First-principles data

Task: estimate the r2SCAN+rVV10 result for In6AlAs7 [R3].
Answer: enthalpy of formation -0.39 eV atom⁻¹

Q: What does HSE06 give for Mn₁₁ScGe₁₁BO₃₆ [P1, No. 1]?
A: The D_calc is 4.80 g/cc and the decomposition energy ΔEd (compound minus competing phases) is 20 meV per atom.

Q: What does HSE06 give for BaTe3O9 [P21/m]?
A: The V/N is 16.1 Å3/atom.

Q: What does HSE06 give for WBeSi₁₀C₁₂ [P4̄2m, No. 111]?
A: The calculated Eg is 2.29 eV.

Task: estimate the HSEsol result for Ba₄Ga₂HfTeO₁₂ [R3̄m, No. 166].
Answer: D_calc 7.57 g/cc and decomposition energy ΔEd (compound minus competing phases) 18 meV per atom

Q: What does r2SCAN+rVV10 give for RbMgAs [P4/nmm, No. 129]?
A: The shear modulus is 18 GPa and the modulus of elasticity is 45 GPa.

Q: What does HSE06 give for HgVO₂(PO₄) [P2₁/c, No. 14]?
A: The net magnetization is 0.00 μB per atom.

Q: What does r²SCAN give for K₃Li₄Ba₄Zn₄InF₂₄ [P4̄3m, No. 215]?
A: The incompressibility is 71 GPa.

Task: estimate the r2SCAN+rVV10, without spin-orbit coupling, averaged at 300 K, over all directions result for K2AgNbS4 [Fddd].
Answer: avg. mh* 1.55 m₀

Task: estimate the r²SCAN result for Ba₂In₂B₃N₃ [P321, No. 150].
Answer: enthalpy of formation -0.87 eV atom⁻¹

Task: estimate the r2SCAN+U+rVV10 result for WMoO₆ [P1̄, No. 2].
Answer: net magnetization 0.00 μB per atom

Q: What does LDA give for InGaO₃ [Pnma, No. 62]?
A: The V/N is 10.2 Å3/atom.
Measurements on InGaO3 (P63/mmc) find a volume of 11.42 Å³/atom (diffraction).

Q: What does r²SCAN give for Li₃InSiTeSe₄ [P2₁, No. 4]?
A: The enthalpy of formation is -0.92 eV atom⁻¹.

Q: What does r2SCAN+U give for Co₃Sc₂Si₃O₁₂ [Ia3̄d, No. 230]?
A: The D_calc is 4.34 g/cc and the decomposition energy ΔEd (compound minus competing phases) is 75 meV per atom.

Q: What does r2SCAN, against HSE06's band edges give for a substitutional Ge impurity at the As site in Cs₃Ta₂As₄O₁₂Cl [R3̄m, No. 166]?
A: The donor ionization energy is 2.85 eV, the depth of the deepest CTL from the closest band edge is 1.71 eV and the acceptor ionization energy is 1.71 eV.

Task: estimate the r²SCAN result for Ta₃Be₂Si [Fddd, No. 70].
Answer: D_calc 11.96 g/cc, decomposition energy ΔEd (compound minus competing phases) -11 meV per atom, cohesion energy 6.53 eV atom⁻¹ and DOS at EF 0.33 per eV per atom

Q: What does r2SCAN+U give for Mg₅NiO₆ [Amm2, No. 38]?
A: The highest magnetic moment on any atom is 1.66 μB, the volume magnetization μ0M is 0.00 T and the lowest energy among non-FM spin configurations, referenced to FM is -49 meV per magnetic atom.

Q: What does r²SCAN give for Ba₄Sn₃O₁₀ [C2/c, No. 15]?
A: The enthalpy of formation is -2.30 eV atom⁻¹.

Task: estimate the r²SCAN result for Y₁₂Co₄H [P1, No. 1].
Answer: V/N 25.1 Å3/atom

Q: What does r²SCAN give for Ba₈Ru₄TaW₃O₂₄ [Pm3̄m, No. 221]?
A: The V/N is 13.2 Å3/atom.

Task: estimate the r2SCAN+rVV10 result for Hg₂(S₂)(SO₄) [P2₁/m, No. 11].
Answer: incompressibility 58 GPa

Task: estimate the r²SCAN result for lanthana (La₂O₃) [P6₃mc, No. 186].
Answer: shear modulus 34 GPa and modulus of elasticity 93 GPa

Q: What does HSE06 give for MgZn₄O₅ [I4̄m2, No. 119]?
A: The V/N is 11.9 Å3/atom.

Task: estimate the r2SCAN+rVV10 result for NdAgThTe₄ [P2/m, No. 10].
Answer: incompressibility 27 GPa